PBE+D3(BJ) run on WMo2ReS8 (Pm), freestanding sheet, 2L finished: average nearest-neighbour interatomic distance = 2.400 Å, distance between the outermost atomic planes = 9.207 Å, average spacing between neighboring layers = 6.025 Å
AM05 run on Ti2ZnSi (Pmmm) finished: calculated band gap = 0.00 eV
PW91 run on Cd2HgZn2Te5 (Cm) finished: electron band mass = 0.04 m_e
DFT (PBE) run on HfMo (Cmmm), (010) facet, 12.3 Å thick layer finished: specific surface energy = 1.58 J m⁻²
DFT (PBE) run on MgZn2O3 (P3m1), neutral vacancy on the zinc sublattice (site 4 of 4), 36 atoms per supercell finished: average outward relaxation of the first-neighbor shell around the defect = 0.278 Å, maximum host-atom displacement = 0.317 Å
DFT (PBE) run on NdRh2Si2 (I4/mmm), (100) facet, 4.0 Å thick layer finished: work function = 3.80 eV
EAM (force field) run on NiCu5 (P4/mmm), (110) facet, 3.6 Å thick layer finished: specific surface energy = 2.31 J m⁻²
vdW-DF-C09 run on 1T-chromium ditelluride, freestanding sheet, 3L finished: DOS within ~0.2 eV of E_F = 0.543 states/eV per atom, spin polarization near E_F = 54.45 %, maximum spin magnetic moment on a single atom = 2.708 Bohr magnetons
DFT (PBEsol) run on Pt2GeSi (Pmma), (100) facet, 7.4 Å thick layer finished: average nearest-neighbour interatomic distance = 2.456 Å, vertical distance between the film's topmost and bottommost nuclei = 5.179 Å, minimum distance between any two atoms = 2.449 Å
MACE-MPA-0 (machine-learned potential) run on Mg3SiGe2N3P3 (P31m) finished: bulk modulus B_0 = 101 GPa
LDA (VWN) run on Sn2SSeTe2 (P3m1), bismuth on the tellurium site (site 2 of 2), x_Bi = 25% finished: DOS within ~0.4 eV of E_F = 0.421 states/eV per atom
DFT (PBE) run on NiCoO2 (R-3m), (11-20) facet, 4.2 Å thick layer (remark: doubtful: it includes the strain energy of another functional's geometry) finished: specific surface energy = 1.37 J m⁻²
PBEsol+D3 run on In3GaP4 (R3m), germanium on the gallium site, on 1 of 4 sublattice sites (remark: doubtful: it includes the strain energy of another functional's geometry) finished: energy of substitution = 1.14 eV
hybrid DFT (HSE06) run on LiAg2Br3 (Cmmm) finished: calculated band gap = 2.25 eV
DFT (PBE) run on calcium pernitride (I4/mmm), (100) facet, 10.6 Å thick layer finished: calculated band gap = 0.00 eV
DFT (r2SCAN) run on NbW3 (P4/mmm), neutral vacancy on the tungsten sublattice (next to 8 W), supercell of 32 atoms, under niobium-rich conditions finished: formation energy E_f = 5.01 eV
PBE0@PBE run on zircon-type hafnium(IV) silicate, (110) facet, 11.7 Å thick layer finished: ionisation energy = 9.57 eV
EAM (force field) run on L12 PtNi3 (Pm-3m) finished: longitudinal sound velocity v_l (polycrystalline) = 4.757 km/s, polycrystalline shear wave velocity = 2.283 km/s, Debye temperature Θ_D from the average sound velocity = 339.0 K
DFT (PBE) run on PtNiSi2, (010)-oriented film, about 12 Å thick, orientation given in the ordered crystal's axes, with palladium in place of the outermost platinum finished: work function = 4.36 eV
EAM (force field) run on Co2AlFe (P4/mmm) finished: Hill shear modulus = 63.52 GPa, aggregate Young's modulus Y (VRH) = 169.0 GPa, energy relative to the composition-weighted average of CoFe and CoAl in their Pm-3m forms = -84.72 meV per atom
DFT-LDA run on Ni2SbTe2 (P63/mmc), neutral vacancy on the tellurium sublattice, 30 atoms per supercell, pure elements as reference (remark: doubtful: it includes the strain energy of another functional's geometry) finished: formation energy E_f = 2.23 eV
MACE-MPA-0 (machine-learned potential) run on LiAg2Au (Fmmm) finished: atomic volume = 17.2 Å³ per atom
DFT (PBE) run on PbSn (R-3m), (11-20) surface, 8.5 Å film (remark: doubtful: it includes the strain energy of another functional's geometry) finished: specific surface energy = 0.34 J m⁻²
DFT (PBEsol) run on As2Se2S, sheet finished: ionisation energy = 5.32 eV
DFT (PBEsol) run on ilmenite cadmium metastannate (R-3) finished: density = 7.173 g/cm3, average nearest-neighbour interatomic distance = 2.088 Å, lattice parameter a = 5.475 Å, unit-cell edge length c = 14.94 Å, average bond length from Cd to its 6 closest atoms = 2.335 Å; vs measured: a = 5.453, c = 14.96 Å; CdSnO3 (perovskite type, Pnma): density 7.615 g/cm³ (X-ray cell volume)
DFT (PBE) run on Zr2NbMn8Al (P3m1) finished: density = 7.642 g/cm3, average nearest-neighbour interatomic distance = 2.499 Å, lattice parameter a = 4.819 Å, unit-cell edge length c = 8.017 Å, average bond length from Zr to its 16 closest atoms = 2.903 Å, average bond length from Nb to its 16 closest atoms = 2.843 Å
optB86b-vdW run on indium(II) sulfide (P63/mmc), freestanding sheet, 4L finished: CBM depth below vacuum = 5.00 eV
PET-OMAD-S+D3(BJ) (machine-learned potential) run on Al2CS (R3m) finished: atomic volume = 14.9 Å³ per atom
DFT (PBEsol) run on HfZrSiGeO8 (I-4m2), neutral vacancy on the oxygen sublattice (next to 1 Si), 36 atoms per supercell finished: average outward relaxation of the first-neighbor shell around the defect = -0.225 Å, maximum host-atom displacement = 0.244 Å
DFT (r2SCAN) run on GeSi7 (R3), neutral vacancy on the silicon sublattice (site 1 of 3), supercell of 32 atoms, under germanium-rich conditions (remark: doubtful: it includes the strain energy of another functional's geometry) finished: formation energy E_f = 2.11 eV
rev-vdW-DF2 run on FeNiB2 (P21/m), (010) surface, 9.1 Å film finished: work function = 5.54 eV
PBE+D3(BJ) run on In2SeS (Pm), antimony on the sulfur site (site 2 of 2), on 1 of 8 sublattice sites finished: calculated energy gap between occupied and unoccupied states = 0.000 eV